Q: What does r2SCAN+U give for Li2NiCl4 (Cmmm)?
A: The cell volume per atom is 18.7 Å³ per atom.

Task: estimate the r²SCAN result for Ru2VSi (Fm-3m).
Answer: cell volume per atom 12.8 Å³ per atom

Q: What does r2SCAN+U give for NaV2O4 (Pmmn)?
A: The cell volume per atom is 11.9 Å³ per atom.
As measured, NaV2O4 (C2/c) has a volume of 11.58 Å³/atom (293 K, diffraction).

Task: estimate the r2SCAN+rVV10 result for TlGa4AsP4 (P1).
Answer: cell volume per atom 21.7 Å³ per atom

Task: estimate the r²SCAN result for BaCuFeS3 (C2221).
Answer: cell volume per atom 22.2 Å³ per atom

Q: What does r²SCAN give for RbGeSi2As3 (Cmc2_1)?
A: The cell volume per atom is 26.9 Å³ per atom.

Q: What does r²SCAN give for BaV2OF6 (Cc)?
A: The cell volume per atom is 13.1 Å³ per atom.

Q: What does r²SCAN give for SrHg2Ge2 (I4/mmm)?
A: The cell volume per atom is 24.6 Å³ per atom.